Calculated properties

| compound | symmetry | case | lab value | functional | result |
|---|---|---|---|---|---|
| monoclinic La₂N₂S | C2/c, no. 15 | - | - | r2SCAN | calculated VBM–CBM gap 0.8 eV |
| orthorhombic Sc₂Zn₃Ga₃ | Pmmm, no. 47 | point defect Fᵢ | - | r2SCAN | relaxation volume of one F interstitial 17.8 Å³; Δμ_tot of the cell upon incorporation of a single F atom 0.00 μ_B |
| rhombohedral BaMg(CO₃)₂ | R3̄c, no. 167 | - | - | HSE06 | calculated minimum direct energy gap 6.24 eV; calculated band gap including spin-orbit coupling 6.24 eV |
| rhombohedral KBS₂ | R3̄c, no. 167 | - | - | an optimally tuned hybrid (PBE-based) | excess of the minimum direct energy gap over Eg as predicted by the optimally tuned hybrid 0.01 eV; optimally tuned short-range exact-exchange fraction 37.7 %; spread Ω of the Wannier function used in the optimal tuning 4.28 Å² |
| cubic BiIrSe | P2₁3, no. 198 | - | - | r²SCAN+rVV10 | E_f -0.3 eV/atom |
| YGeO | P4/nmm | - | - | r2SCAN | cell volume per atom 18 Å³ per atom |
| tetragonal Hg₃CdS₄ | I4̄2m, no. 121 | (001)-oriented surface | - | r²SCAN+rVV10 | E_vac − E_CBM (semilocal DFT) 5.47 eV; IE (semilocal DFT) 5.67 eV |
| orthorhombic HfRuB₂ | Pnma, no. 62 | - | - | r2SCAN | cell volume per atom 11 Å³ per atom |
| Zn3Ta2O8 | C2/c | - | - | r2SCAN | compression modulus 133 GPa |
| monoclinic Cu(NH₃)₂(C₂N₃)₂ | P2₁/c, no. 14 | - | volume = 11.93 Å³/atom (298 K, diffraction) | rev-vdW-DF2 | cell volume per atom 11 Å³ per atom |
| monoclinic FeNbTe₃ | P2₁/m, no. 11 | - | - | r²SCAN+rVV10 | cell volume per atom 27 Å³ per atom |
| monoclinic CaBi₂ | C2/m, no. 12 | - | - | r²SCAN+rVV10 | modulus of rigidity (G) 14 GPa; Young modulus 38 GPa |